First-principles data

We ran r2SCAN on Ti2TaN3 [P-3m1] and found that its volume per atom is 9.9 Å³ per atom. We ran r2SCAN on Zr10ON10 [R3m] and found that its volume per atom is 12.1 Å³ per atom. When La2Nd2Ir11 [P-3m1] is calculated with r2SCAN, the volume per atom is 18.6 Å³ per atom. When Lu8Sc8Pd8H [C2/m] (no spin) is calculated with r2SCAN, the volume per atom is 20.4 Å³ per atom. We ran r2SCAN+rVV10 on In15GaS16 [Pm] and found that its volume per atom is 23.6 Å³ per atom. When CsSr3Nb8O16 [Pm] is calculated with r2SCAN, the volume per atom is 14.0 Å³ per atom. We ran r2SCAN on sellaite (MgF2) and found that its volume per atom is 10.8 Å³ per atom. In the lab, it shows a volume of 10.87 Å³/atom (diffraction). When GaSeI [Pca2_1] is calculated with r2SCAN+rVV10, the volume per atom is 31.9 Å³ per atom. When HfTaB4 [Immm] is calculated with r2SCAN, the volume per atom is 9.5 Å³ per atom. When ordered Sr0.5Ca0.5SO4 [P-1] is calculated with HSE06, the volume per atom is 13.8 Å³ per atom. We ran r2SCAN on YZn(PO4)(SO4) [I-4m2] and found that its volume per atom is 11.4 Å³ per atom. We ran r2SCAN on ZnNb4S8 [P6_3/mmc] and found that its volume per atom is 18.6 Å³ per atom. When Pt4GeAs7 [R3] is calculated with r2SCAN, the volume per atom is 18.2 Å³ per atom. When ordered HfGe0.5Si0.5 [Pmma] is calculated with r2SCAN, the volume per atom is 17.5 Å³ per atom. When Ba2La8Al2O3Te2 [I4/mmm] is calculated with r2SCAN+rVV10, the volume per atom is 27.7 Å³ per atom. When BaSrCoUO6 [P4_2/n] is calculated with r2SCAN+U, the volume per atom is 14.3 Å³ per atom. When HfTe2 [R-3m] is calculated with r2SCAN+rVV10, the volume per atom is 31.8 Å³ per atom. When Pr4Ru3Rh12Hg9B8 [C2/m] is calculated with r2SCAN, the volume per atom is 16.8 Å³ per atom. When boron subarsenide (B6As) is calculated with r2SCAN+rVV10, the volume per atom is 9.2 Å³ per atom. When CoPt2Zn [P4/mmm] is calculated with r2SCAN, the volume per atom is 13.8 Å³ per atom. When Ta8Pt2C7 [P-3m1] is calculated with r2SCAN, the volume per atom is 12.2 Å³ per atom. When TlBaZr2O6 [Fm-3m] is calculated with r2SCAN, the volume per atom is 14.6 Å³ per atom. When LaTaO4 [Pbca] is calculated with r2SCANh, the volume per atom is 13.8 Å³ per atom. Experiment gives it a volume of 13.66 Å³/atom (diffraction). When Co15OsAl15B [Cm] is calculated with r2SCAN, the volume per atom is 11.3 Å³ per atom. When Cs2MgBr4 [I4/mmm] is calculated with r2SCAN, the volume per atom is 37.1 Å³ per atom. When Ag2HgSiTe3Se [Cm] is calculated with r2SCAN+rVV10, the volume per atom is 29.3 Å³ per atom. We ran r2SCAN on Mg15GaTe16 [C2/m] and found that its volume per atom is 34.0 Å³ per atom. When ε-Bi2O3 is calculated with HSE06, the volume per atom is 19.1 Å³ per atom. In the lab, Bi2O3 (Pccn) shows a volume of 17.62 Å³/atom (293 K, diffraction). We ran r2SCAN on Ru4Ta5O18 [P4_2/mnm] and found that its volume per atom is 11.2 Å³ per atom. We ran r2SCAN+rVV10 on HfTe4 [P2_1/m] and found that its volume per atom is 32.0 Å³ per atom. When ordered CdSe0.2S0.8 [I4/m] is calculated with r2SCAN, the volume per atom is 20.8 Å³ per atom. When Zr4N5 [Cmcm] is calculated with r2SCAN, the volume per atom is 12.6 Å³ per atom.